Crystal; Space group; System; Method; Remark; Result; experiment
Ga2InY3N6; Cm, monoclinic; -; r²SCAN; -; hole mass (harmonic mean over directions) 0.661 m_e; -
HfZrSe2Te2; C2/m; sheet, 1 layer; PBE+D3(BJ); doubtful; density of states within about 0.2 eV of the Fermi level 0.185 states/eV per atom; -
rhombohedral tungsten disulfide; -; freestanding sheet, 2 layers; LDA; -; calculated band gap 1.31 eV; WS2 (R3m): optical gap = 2.02 eV (film, 1 layer, photoluminescence band centre)
cesium lithium chromate (CsLiCrO4); F-43m, cubic; (110) facet, 14.5 Å film; r²SCAN; doubtful; ionization energy 6.64 eV; -
Si3CGe2; Imm2, orthorhombic; (100) facet, 3.6 Å film; PBE; -; ionization energy 4.98 eV; -
TiNbBa2O6; P4/mmm, tetragonal; neutral Ba vacancy (V_Ba), 30-atom cell; PBEsol; -; "mean outward shift of the defect site's first shell of neighbours 0.039 Å; largest shift of a host atom 0.164 Å"; -
Al3PAs2; I-4m2; -; r²SCAN; -; formation energy -0.66 eV/atom; -
Zr2MgO5; Cmcm, orthorhombic; (001) facet, 10.4 Å film; HSE06@PBE; -; ionization energy 6.62 eV; -
TiAlHf2C4; Pmmm, orthorhombic; neutral Hf vacancy (V_Hf), 32-atom cell; LDA; -; "mean outward shift of the defect site's first shell of neighbours 0.060 Å; largest shift of a host atom 0.075 Å"; -
Cd2PI; P3m1, trigonal; neutral P vacancy (V_P), 36-atom cell, from the pure elements; LDA; doubtful: it includes the strain energy of another functional's geometry; formation energy 1.00 eV; -
2H-SiGe; -; (11-20) facet, 7.8 Å film, hydrogen-capped; LDA; -; ionization energy 4.90 eV; -
VMo3S6Te2; P3m1, trigonal; Br at the S position (Br_S) (site 6 of 6), 1 in 18; LDA; -; "density of states within about 0.4 eV of the Fermi level 0.391 states/eV per atom; spin polarisation near the Fermi level -8.75 %; net spin moment of the cell 2.176 μB; largest spin moment on one atom 0.753 μB"; -